Calculated properties

| formula | symmetry | system | expt. | method | remark | result |
|---|---|---|---|---|---|---|
| α-quartz SiO2(0001) with 9.7 F per nm² | - | etch step (*O)2SiF2 + COF2(g) → (*O)SiF3 + *OCOF (COF2 breaking the Si-O back bond), 1.44 nm² cell | - | HSE06-D3(BJ)//r²SCAN+rVV10 with a CCSD(T) cluster correction | r2SCAN+rVV10 missed its lab check on barriers | reaction barrier measured from the adsorbed initial state 2.54 eV; transition-state energy relative to the separated reactants 2.32 eV; reverse barrier height 1.68 eV; effective barrier (largest energy rise from an earlier to a later state along the pathway) 2.54 eV |
| amorphous Si$_3$N$_4$ with 4.3×10¹⁴ cm⁻² NH$_2$ and 4.3×10¹⁴ cm⁻² NH | - | reaction Mo(CO)6 → MoC6O6(NH2)* (in which the surface's Si-N bond parts, with what it took from the surface in brackets) at a full inhibitor layer of trichloro(propyl)silane (bound by Si(nPr)Cl3 + H* → SiC3H7Cl2* + HCl; 2.6 per nm²), less one molecule per cell,, 1.16 nm² surface unit cell | - | ωB97M-V//r²SCAN+rVV10 | not checked against measurements; from a constrained structure, not a true saddle; its edge-sharing tetrahedra may be unusually reactive; one patch of a glass that a learned potential made; the slab has a lower form | transition-state energy relative to the separated reactants 1.65 eV; energy barrier with respect to the adsorbed state 2.23 eV; change in transition-state energy due to the inhibitor (inhibited − uninhibited, most favorable site on each) 0.49 eV |
| YRh3B2 | P6/mmm | r2SCAN structure | - | LAK | - | ballistic conductance per unit area across the (0001) plane 0.978 ×10¹⁵ S/m²; ballistic conductance per unit area across the (10$\bar{1}$0) plane 0.335 ×10¹⁵ S/m²; ballistic conductance per unit area across the (11$\bar{2}$0) plane 0.339 ×10¹⁵ S/m²; ballistic conductance per unit area across the (10$\bar{1}$1) plane 0.836 ×10¹⁵ S/m² |
| H at the coincidence interface of Ru(0001) with β-Si$_3$N$_4$(0001) | - | A = 1.58 nm² per solute, coincidence lattice of 25:3 surface meshes, azimuthal rotation 30°, Si$_3$N$_4$ strained by 2.6% and 2.6% | - | DFT (r2SCAN) | this method missed its lab check; an idealized interface, with no sites tried inside the Si3N4; may not be fully relaxed; includes a transfer of charge that parted faces wouldn't have | ΔW$_{sep}$ per solute atom (Rice-Wang), solute on the Si$_3$N$_4$ fracture surface, negative for embrittlement -0.64 eV; change in Griffith work of interfacial separation due to the solute, per unit area, solute on the Si$_3$N$_4$ free surface after cleavage -0.06 J/m^2 |
| clean Mo(110) surface | - | O atom (bonded to H and C, and to 2 Mo of the surface) of intact adsorbed hexafluoroacetylacetone (enol), adsorbed at a surface density of 0.89 × 10¹⁴ per cm² | - | r²SCAN+rVV10 | - | r(O-H) 0.98 Å; r(O-C) 1.46 Å; shortest O–Mo_surf bond distance 2.31 Å; length of the longest bond from oxygen to surface molybdenum 2.56 Å; height along the surface normal, measured from the adsorbate-free slab's topmost heavy atom 2.0 Å |
| tetragonal CaPd$_2$P$_2$ | I4/mmm, tetragonal | relaxed using the r2SCAN functional | - | HSE06 + Boltzmann transport with a constant relaxation time | the same calculation in r2SCAN missed its lab check on Hall coefficients for a constant mean free path; the mean Hall coefficient's sign depends on the scattering that is assumed | low-field Hall coefficient R$_0$ for H ∥ a at T = 295 K -0.736 ×10⁻¹⁰ m³/C; ordinary Hall coefficient R$_0$ in the low-field limit (T = 295 K, H ∥ c, negative for electrons) 0.535 ×10⁻¹⁰ m³/C; orientationally averaged weak-field ordinary Hall coefficient at 295 K -0.313 ×10⁻¹⁰ m³/C |
| clean Ru(0001) surface | - | Ta atom (bonded to 5 N, and to 2 Ru of the surface) of intact adsorbed Ta(NMe2)5, adsorbed at a surface density of 0.99 × 10¹⁴ per cm² | - | RPBE ΔSCF on r²SCAN+rVV10 geometries | its lab check passed, but had no case like this; its calibration, in a metal, may not carry over; at best metastable, as a reacted form is lower; less sure for a transition metal in a compound | Fermi-referenced Ta 4f7/2 XPS binding energy calibrated to a single measured peak 24.04 eV |
| C3≡Si• dangling bond near the Al$_2$O$_3$/4H-SiC(0001) interface | - | 0.9 Å into the 4H-SiC from interface 1, the Si face, (0001), of 4H-SiC against Al2O3, total charge 0, reaction: Si• + H2 → Si-H + H | - | hybrid DFT (HSE06) | one path at one site in one model; the end was held apart, and is no minimum; a doubtful saddle; no saddle lies above both ends; this method missed its lab check | reverse reaction barrier 0.00 eV |
| cubic SrHg | Pm$\bar{3}$m, cubic | relaxed using the r2SCAN functional | - | hybrid DFT (HSE06) | - | ρ₀λ product (constant mean free path approximation) 13.5 ×10⁻¹⁶ Ω m² |
| pristine am-InGaZnO$_4$ surface | - | C atom (bonded to 2 H, C and Al; C-C 1.53 Å, C-Al 1.96 Å) of intact adsorbed AlEt3, adsorbed at a surface density of 0.86 × 10¹⁴ per cm² | - | r²SCAN ΔSCF on r²SCAN+rVV10 geometries | its lab check passed, but had no case like this; one small patch, and a learned potential made the glass; at best metastable, as a reacted form is lower | BE(C 1s) relative to E$_{vac}$ of the surface prior to adsorption (single-line experimental calibration) 289.14 eV |
| ferroelectric Pca2_1 Hf$_{0.5}$Zr$_{0.5}$O$_2$(001) film sandwiched between Ti-terminated TiB$_2$(0001) electrodes under short-circuit conditions | - | 8 cation layers thick, ordered alloy, AlB$_2$-type TiB$_2$ strained to match the film, abrupt interfaces, single domain, polarization relative to cubic fluorite | - | r²SCAN+rVV10 | not checked against measurements; a band edge is near the Fermi level in r2SCAN+rVV10, so carriers may spill into the film | normal component of the electric field within the film (negative if directed against the polarisation) -3.4 MV/cm |
| silicon (100)-(2×1) with a single hydrogen on each dimer atom | - | etch step (*Si)2(*SiH)SiF + HF(g) + H2O(g) → (*Si)2SiF2 + *SiH2 + H2O(g) (HF breaking the Si-Si dimer bond, with H2O as the proton's relay), surface unit cell of 1.18 nm² | - | r²SCAN+rVV10 | - | Si-F separation at the saddle point (bond formed in the reaction) 1.67 Å; O-H separation at the saddle point (bond formed in the reaction) 1.01 Å; Si-H separation at the saddle point (bond formed in the reaction) 2.09 Å; interatomic F-H distance in the activated complex (bond cleaved by the reaction) 1.52 Å; interatomic O-H distance in the activated complex (bond cleaved by the reaction) 1.05 Å; Si-Si distance at the transition state, a bond that the reaction breaks 3.28 Å |
| gaseous GeOBr⁺ | - | singlet, rearranged, cation of: bromooxogermanium | - | ωB97X-D3(BJ) | - | zero-point vibrational energy 0.095 eV |
| B2 ScZn | Pm$\bar{3}$m, cubic | - | volume = 18.80 Å³/atom (diffraction) | rev-vdW-DF2 | - | atomic volume 18.4 A^3/atom |
| clean AlN(10-10) | - | neutral Si atom on Al's site, 1.23 nm² cell | - | r²SCAN+rVV10 | this method missed its lab check | E$_{seg}$(6→surface), negative = favourable -1.02 eV; 6th-to-2nd-layer segregation energy, negative when segregation is favoured -1.26 eV; segregation energy from the 6th to the 3rd atomic layer, negative if favorable -0.42 eV; E$_{seg}$, 6th → 4th layer (negative if favorable) -0.42 eV |
| a-Al$_2$O$_3$ surface covered with fluorine at 7.2 atoms/nm² | - | reaction F* + HfCl4 → Cl* + HfFCl3, 1.11 nm² surface unit cell | - | HSE06-D3(BJ)//r²SCAN+rVV10 | not checked against measurements; one patch of a glass that a learned potential made; other bonds change too; the slab has a lower form | reaction energy from the separated reactants to the adsorbed products -1.66 eV; energy of the separated products relative to the separated reactants -0.03 eV; ΔE$_{des}$ (gaseous product) 1.64 eV |